First-principles data

HSE gives CuZr₂Hf in #123 a lowest optical phonon at the zone centre (negative if imaginary) of 99.05 cm⁻¹.

HSE gives Cu3N in Pm-3m a calculated smallest direct gap of 1.693 eV. Experimentally, Cu3N (cubic anti-ReO3, Pm-3m) has a smallest direct gap of 1.68 eV (film, 300 K, FTIR transmission and reflection).

HSE predicts that Lu₄Te₅S in #6 has a volume of 32.6 Å³ per atom.

r²SCAN predicts that NaK₂IBr₂ in #71 has a calculated band gap of 4.32 eV.

PBEsol+D3(BJ) gives chalcopyrite silver aluminum selenide a volume of 23.4 Å³ per atom. Experimentally, it has a volume of 23.83 Å³/atom (diffraction).

PET-MAD-S 1.6 (machine-learned potential) predicts that Sc2HfPt2 in P-3m1 has a volume of 20.4 Å³ per atom.

rSCAN gives Al₃P₂As in #21 (1.5 GPa) a calculated band gap of 1.65 eV.

r²SCAN gives TiSrP₂O₈ in #147 an energy of formation of -2.98 eV per atom.